{"formula": "L10 FeNi", "sg": "P4/mmm", "case": "[001]–[100] shear strain: +1.2%", "xc": "HISS", "remark": "doubtful: it relaxed to a cell whose proportions differ from the given one's by over 8%", "lowest optical-branch frequency at the BZ center (negative for an imaginary mode) [1/cm]": 254.7}
{"formula": "Mo-Co-Al compound MoCo4Al3", "sg": "P4/mmm", "xc": "DFT-PBEsol", "incompressibility [GPa]": 205}
{"formula": "HfSSe3Ti", "sg": "P3m1", "case": "at 1.5 GPa", "xc": "LDA (VWN)", "electronic density of states near the Fermi level (within about 0.2 eV) [states/eV per atom]": 0.196}
{"formula": "Si3C2", "sg": "Cm", "case": "+1.6% biaxial strain in the (001) plane, other dimensions held", "xc": "MEAM (force field)", "remark": "doubtful: it relaxed to a cell whose proportions differ from the given one's by over 8%; without LO-TO splitting", "ω_max(Γ) [1/cm]": 1088}
{"formula": "In-Sn compound InSn", "sg": "P4/mmm", "xc": "AM05", "remark": "doubtful: it includes the strain energy of another functional's geometry", "heat of formation [eV per atom]": 0.02}
{"formula": "β-gallia", "xc": "DFT-r2SCAN", "incompressibility [GPa]": 184, "lab value": "bulk modulus 202 GPa (β)"}
{"formula": "Ti2SiMoC4", "sg": "P3m1", "xc": "DFT-r2SCAN", "V/N [Å³ per atom]": 12.3}
{"formula": "Ca2Rh3Ni", "sg": "R-3m", "xc": "MGGAC", "electronic density of states near the Fermi level (within about 0.2 eV) [states/eV per atom]": 0.748}
{"formula": "Hf-Pt-Ni-Cu compound HfPtNiCu", "sg": "Pmmm", "xc": "SevenNet-0 (machine-learned potential)", "V/N [Å³ per atom]": 14.8}
{"formula": "S5SeV3", "sg": "Cm", "xc": "SCAN+rVV10", "remark": "doubtful: it includes the strain energy of another functional's geometry", "heat of formation [eV per atom]": -1.01}
{"formula": "MgLi2SiTe4", "sg": "I-42m", "case": "+1% uniaxial strain along [100]", "xc": "DFT-PBEsol", "lowest optical-branch frequency at the BZ center (negative for an imaginary mode) [1/cm]": 42.03, "ε_∞ (isotropic average)": 6.521, "n_avg (long-wavelength limit, mean over directions)": 2.554}
{"formula": "Cd2Sn3O8 (cadmium tin oxide)", "sg": "C2/m", "xc": "DFT (LDA)", "heat of formation [eV per atom]": -1.82}
{"formula": "Al2As2GaInSb2", "sg": "P2", "xc": "DFT (LDA)", "remark": "doubtful: the gap is so narrow that the bands may be crossed or inverted", "theoretical band gap E_g [eV]": 0.10}
{"formula": "Ca-Mg-Ga-Al compound CaMgGa2Al", "sg": "I-4m2", "xc": "DFT-PBEsol", "elastic stiffness c33 [GPa]": 132.5, "elastic stiffness c44 [GPa]": 46.14, "direction-averaged Drude plasma frequency [eV]": 4.655, "Drude ħω_p (ab-plane component) [eV]": 5.130, "Drude plasma frequency for light polarized along c [eV]": 3.514, "product of resistivity and electron mean free path, averaged over directions [10⁻¹⁶ Ω m²]": 19.74}
{"formula": "ordered In0.75Al0.25P", "sg": "I-42m", "xc": "PET-OMat-S (machine-learned potential)", "remark": "without LO-TO splitting", "ω_max(Γ) [1/cm]": 403}
{"formula": "CuCd2AlS4 (copper cadmium aluminum sulfide)", "sg": "I-4", "xc": "DFT-HSE06", "V/N [Å³ per atom]": 21.8}
{"formula": "2H-barium nickel trioxide", "case": "uniaxial [0001] strain of -3%", "xc": "HISS+SOC", "theoretical minimum direct band gap [eV]": 3.863, "strain energy E_s [meV per atom]": 11.62, "uniaxial stress (tension positive) [GPa]": -9.701}
{"formula": "HgGeS", "sg": "P3m1", "case": "+2.4% biaxial strain in the (0001) plane, other dimensions held", "xc": "r²SCAN+rVV10", "strain energy E_s [meV per atom]": 6.980, "mean in-plane stress σ_∥ (positive = tensile) [GPa]": 1.741}
{"formula": "AsBi4Ga3In2", "sg": "Imm2", "xc": "DFT-PBEsol", "incompressibility [GPa]": 42}
{"formula": "face-centered cubic iridium", "case": "uniaxial [110] strain of +0.8%", "xc": "r²SCAN+rVV10", "V/N [Å³ per atom]": 14.3, "lab value": "unstrained Ir (Fm-3m): volume 14.15 Å³/atom (diffraction)"}
{"formula": "Cs2SrSn2Se3S", "sg": "Cm", "xc": "DFT-HSE06", "V/N [Å³ per atom]": 35.2}
{"formula": "Ba2SrMg2As4 (barium strontium magnesium arsenide)", "sg": "C2/m", "xc": "DFT-PBEsol", "V/N [Å³ per atom]": 27.6}
{"formula": "BeZnSe2 (beryllium zinc selenide)", "sg": "I-42d", "xc": "DFT-PBEsol", "static dielectric constant ε_0": 9.2}
{"formula": "ScGa2AlSb4 (scandium gallium aluminum antimonide)", "sg": "C2/m", "xc": "DFT-HSE06", "theoretical band gap E_g [eV]": 0.00}